Calculated properties

We ran DFT (r2SCAN) on Sr8Ni4O15 [C2/m] (remark: the magnetic order is undecided) and found that its net magnetic moment is 0.1 μB/atom.
We ran r²SCAN+rVV10 on the (0001) surface plane of Zn6In3GaAl2S15 [P31m] and found that its surface energy is 0.3 J/m2.
We ran DFT (r2SCAN) on TiW7 [P4/mmm] and found that its density is 17.50 g/cm³, its energy above competing phases is 0 meV/atom, its cohesive energy is 7.62 eV/atom and its states at Fermi level is 0.35 per eV per atom.
When YCo [R-3m] is calculated with DFT (r2SCAN), the formation energy is -0.1 eV/atom.
We ran RPBE against the same mixture relaxed again on Zr4IrSi4 [C2/m] (compare: mixture) and found that its energy in RPBE above the mixture of its competing phases is 2 meV per atom.
We ran DFT (r2SCAN) on lonsdaleite-type elemental tin and found that its net magnetic moment is 0.0 μB/atom.
We ran DFT (r2SCAN) on Li4MoO5 [P-1] and found that its volume is 9 Å³/atom. In experiments on it, the volume is 8.91 Å³/atom (diffraction).
We ran hybrid DFT (HSE06) on Zn4Be3Se7 [R3] and found that its calculated least direct gap is 3.47 eV and its calculated band gap with spin-orbit coupling is 3.32 eV.
When Hg2MnF6 [P-1] is calculated with r²SCAN+U+rVV10, the formation energy is -2.0 eV/atom.
We ran r²SCAN+rVV10 on Bi2PtO6 [P42/mnm] and found that its volume is 14 Å³/atom.
When the (21-30) surface plane of dilithium oxide [P-62m] is calculated with DFT (r2SCAN) (remark: may be polar), the surface energy is 0.7 J/m2.
We ran r²SCAN+U on the (0001) surface of Mn2FeOsO6 [R3] (remark: may be polar) and found that its surface energy is 1.0 J/m2.
When cubic dirubidium telluride is calculated with r²SCAN+rVV10, the bulk modulus is 13 GPa.
We ran DFT (r2SCAN) on SrGa2Sn3 [Pnma] and found that its density is 5.75 g/cm³, its energy above competing phases is 33 meV/atom, its cohesive energy is 3.19 eV/atom and its states at Fermi level is 0.02 per eV per atom.
We ran PBEsol+DMFT at 600 K with a fixed double counting, paramagnetic on LiTi2Co2Rh4Sn3 [P-3m1] (double counting: fixed, bands: pbesol, kelvin: 600) and found that its paramagnet's gap by DMFT is 0.0 eV, its mass enhancement by DMFT is 2.04, its electronic heat capacity coefficient γ by DMFT, per formula unit is 88.5 mJ/(mol K²), its paramagnet's largest lasting local moment along one axis by DMFT is 0.71 μB and its largest instantaneous local moment along one axis by DMFT is 1.56 μB.
We ran DFT (r2SCAN) on GdRuO4 [P-1] (remark: not an altermagnet) and found that its spin polarisation of a current along its best direction is 0.00 %, its largest altermagnetic splitting is 0.00 eV and its mean altermagnetic splitting is 0.000 eV.